Simulation summary

- SnSSe (P-3m1, #164), -2.4% biaxial strain parallel to (0001): vdW-DF-cx volume 24.2 Å³/atom
- γ-WO3, -1.6% [100] uniaxial strain: PET-OMAD-S (machine-learned potential) volume 13.6 Å³/atom [experimental value: unstrained WO3 (P21/c): volume = 13.22 Å³/atom (diffraction)]
- diamond-cubic Ge (Fd-3m, #227): GFN1-xTB (tight binding) volume 24.4 Å³/atom [experimental value: volume = 22.64 Å³/atom (298 K, diffraction)]
- Mo2WN3 (P-3m1, #164): PET-MAD-S 1.6 (machine-learned potential) volume 10.0 Å³/atom
- simple cubic Si: PET-OMAD-S (machine-learned potential) volume 15.8 Å³/atom [experimental value: Si (Fd-3m): volume = 20.02 Å³/atom (298 K, diffraction)]
- Sr2SnRuO6 (P4/mmm): DFT (PBE) (remark: doubtful) volume 13.2 Å³/atom
- B3 AlAs, -1% biaxial strain parallel to (001): PET-OMat-S (machine-learned potential) volume 23.3 Å³/atom [experimental value: unstrained AlAs (F-43m): volume = 22.67 Å³/atom (diffraction)]
- SnHfPb2O6 (Pmm2, #25): PET-OMAD-S (machine-learned potential) volume 13.9 Å³/atom
- SnGe (Pmma, #51): PW91 volume 30.0 Å³/atom
- Sn3Si (R3m, #160): GFN1-xTB (tight binding) volume 30.7 Å³/atom
- tetragonal BaNi2As2 (I4/mmm), +1% uniaxial strain along [001]: MACE-MPA-0 (machine-learned potential) volume 20.3 Å³/atom
- Ga2Cd2O5 (P-3m1, #164), at 2 gigapascals: DFT (LDA) volume 11.0 Å³/atom
- FeTiPb2O6 (P4/mmm, #123): DFT (PBEsol) volume 11.6 Å³/atom
- MnSe (I-4m2, #119), +1% biaxial strain parallel to (110): DFT (LDA) volume 21.6 Å³/atom [experimental value: unstrained MnSe (P63mc): volume = 24.70 Å³/atom (diffraction)]
- alpha-AlF3 (R-3c): PET-OMAD-S+D3(BJ) (machine-learned potential) volume 10.8 Å³/atom [experimental value: volume = 10.90 Å³/atom (diffraction)]
- MoNb (P2/m, #10): DFT (PBEsol) volume 16.3 Å³/atom
- beta-GaS (P63/mmc, #194): PBE+D3(BJ) volume 21.6 Å³/atom [experimental value: volume = 21.57 Å³/atom (diffraction)]
- SiGe3O8 (C2, #5): DFT (PBEsol) volume 14.7 Å³/atom
- CuPbPF (P4/mmm, #123): PET-MAD-S 1.6 (machine-learned potential) volume 19.1 Å³/atom
- SnBaGe3O9 (P-6c2, #188), +1.2% biaxial strain parallel to (10-10): DFT (PBEsol) volume 15.5 Å³/atom [experimental value: unstrained SnBaGe3O9 (P-6c2): volume = 15.04 Å³/atom (diffraction)]
- GeS (Cmcm, #63): DFT (LDA) volume 18.4 Å³/atom [experimental value: GeS (Pnma): volume = 20.54 Å³/atom (diffraction)]
- ZnMnTe2 (Cm, #8), +0.75% biaxial strain parallel to (010): DFT (PBE) volume 30.3 Å³/atom
- Ga3Ni5 (Cmmm, #65): PET-OMat-S (machine-learned potential) volume 11.9 Å³/atom [experimental value: volume = 11.92 Å³/atom (diffraction)]
- cuprite (Cu2O), +1% [111] uniaxial strain: rigid-ion Morse (force field) volume 13.0 Å³/atom [experimental value: unstrained Cu2O (Pn-3m): volume = 12.96 Å³/atom (diffraction)]
- TaFePb2O6 (Fm-3m, #225): PBE+U volume 13.1 Å³/atom
- SnPbAu4P4 (Amm2, #38), -2.25% biaxial strain parallel to (001): DFT (PBE) volume 20.7 Å³/atom
- CaSO4 (F-43m): DFT (PBE) volume 25.9 Å³/atom [experimental value: CaSO4 (Cmcm): volume = 12.72 Å³/atom (diffraction)]
- NaMnCu2F7 (C2/c): PBE+U volume 13.1 Å³/atom
- bct Sn (I4/mmm): PBEsol+SOC volume 26.4 Å³/atom [experimental value: volume = 29.51 Å³/atom (diffraction)]
- beta-Y2Si2O7 (C2/m, #12): PET-OMAD-S (machine-learned potential) volume 13.0 Å³/atom [experimental value: volume = 12.92 Å³/atom (280 K, diffraction)]
- Sn4Cu3Au4Pd (C2/m, #12), at 3 gigapascals: DFT (r2SCAN) volume 17.8 Å³/atom
- NiPtSi (F-43m, #216): DFT (r2SCAN) volume 14.4 Å³/atom